{"formula": "Mg2S23Zn22", "sg": "Pm", "xc": "DFT (r2SCAN)", "computed electronic band gap [eV]": 2.24}
{"formula": "Ba7Fe16N32NaSr16", "sg": "Pm", "xc": "hybrid DFT (HSE06)", "computed electronic band gap [eV]": 0.00}
{"formula": "CdHg8PbRb4S16Tl2", "sg": "F222", "xc": "hybrid DFT (HSE06)", "computed electronic band gap [eV]": 1.64}
{"formula": "Ag2TiS3", "sg": "P3", "xc": "hybrid DFT (HSE06)", "computed electronic band gap [eV]": 1.55}
{"formula": "MgBeTe2", "sg": "I-42d", "xc": "DD-RSH-CAM with spin-orbit coupling", "computed electronic band gap [eV]": 2.96}
{"formula": "O10Sb3Ta", "sg": "P1", "xc": "hybrid DFT (HSE06)", "computed electronic band gap [eV]": 3.43}
{"formula": "AlB5Cr4", "sg": "Amm2", "xc": "DFT (r2SCAN)", "computed electronic band gap [eV]": 0.00}
{"formula": "commensurate CDW 1T-S2Ta", "sg": "P-3", "xc": "r²SCAN+rVV10", "computed electronic band gap [eV]": 0.00}
{"formula": "H2O3Sr4", "sg": "R-3m", "xc": "hybrid DFT (HSE06)", "computed electronic band gap [eV]": 3.31}
{"formula": "CaGe2S2", "sg": "P-3m1", "xc": "hybrid DFT (HSE06)", "computed electronic band gap [eV]": 0.29}
{"formula": "Mg3Mn2N10Ti5", "sg": "P21/m", "xc": "DFT (r2SCAN)", "computed electronic band gap [eV]": 0.00}
{"formula": "Sr3SiO", "sg": "Pnma", "experiment": "band gap = 0.84 eV (powder, diffuse reflectance)", "xc": "hybrid DFT (HSE06)", "computed electronic band gap [eV]": 0.70}
{"formula": "H8N4Th5", "sg": "P-1", "xc": "hybrid DFT (HSE06)", "computed electronic band gap [eV]": 2.26}
{"formula": "SrAl4SnO2(BO3)4", "sg": "P-1", "xc": "hybrid DFT (HSE06)", "computed electronic band gap [eV]": 5.47}
{"formula": "KO3Te", "sg": "Fm-3m", "xc": "hybrid DFT (HSE06)", "computed electronic band gap [eV]": 0.54}
{"formula": "AlCs4In3P8Si2", "sg": "P21212", "xc": "hybrid DFT (HSE06)", "computed electronic band gap [eV]": 2.33}